DFT results

Crystal, Symmetry, System, experimental value, Functional, Result
V2Mo2SeTe7, P3m1, -, -, r²SCAN+rVV10, DOS within ~0.4 eV of EF 0.230 states/eV per atom; spin polarization around the Fermi energy 2.93 %; largest atomic spin magnetic moment 1.169 Bohr magnetons
Sr2GeO4, Ama2, -, -, LDA, CBM effective mass 0.37 m₀
TiV3In2Ge2, P3m1, -, -, PBEsol+DMFT, largest screened d-shell local moment in the paramagnetic phase 0.623 Bohr magnetons; largest unscreened (instantaneous) d-shell local moment 2.080 Bohr magnetons; quasiparticle mass renormalization 1.538
WOBr4 (tungsten tetrabromide oxide), I4, -2.25% (001) biaxial strain, -, r²SCAN+rVV10, mean atomic volume 25.2 Å^3/atom
MgAu5Ag2, I4/mmm, -, -, PBEsol, DOS within ~0.2 eV of EF 0.285 states/eV per atom
MgAlInGeO6, R3, lattice fixed to that of MgAlInSnO6, -, HSE06+BSE, real part of the complex refractive index at 589 nm with excitonic effects 2.003
CuAgSb2Se4, Pmn21, lattice fixed to that of CuAgSb2S4, -, r2SCAN, computed VBM–CBM gap 0.70 eV
ZnS (zinc monosulfide), P63mc, -, "volume = 19.78 Å³/atom (16-layer polytype, diffraction)", PET-MAD-S 1.6 (machine-learned potential), mean atomic volume 19.6 Å^3/atom